Benchmark for layered perovskite K2La2Ti3O10

### Lattice constant c
| source | value | notes |
|---|---|---|
| PBE | 30.05 Å | calculated |
| measured | 29.824 Å | Ruddlesden-Popper type |

### Lattice constant a
| source | value | notes |
|---|---|---|
| PBE | 3.908 Å | calculated |
| measured | 3.877 Å | Ruddlesden-Popper type |

### Band gap
| source | value | notes |
|---|---|---|
| r²SCAN+rVV10 | 2.50 eV | calculated |
| TASK | 2.96 eV | calculated |
| r²SCAN+U+rVV10 | 2.67 eV | calculated |
| PBE | 2.08 eV | calculated |
| HSE06 | 3.58 eV | calculated |
| r2SCAN | 2.51 eV | calculated |
| measured | 3.6 eV | Ruddlesden-Popper, undoped |
| measured | 3.5 eV | - |
| measured | 3.4 eV | - |

### Highest zone-center phonon (calculated without LO-TO splitting)
| source | value | notes |
|---|---|---|
| r2SCAN | 876 cm⁻¹ | calculated |
| measured | 875 cm⁻¹ | powder, FT-Raman spectroscopy |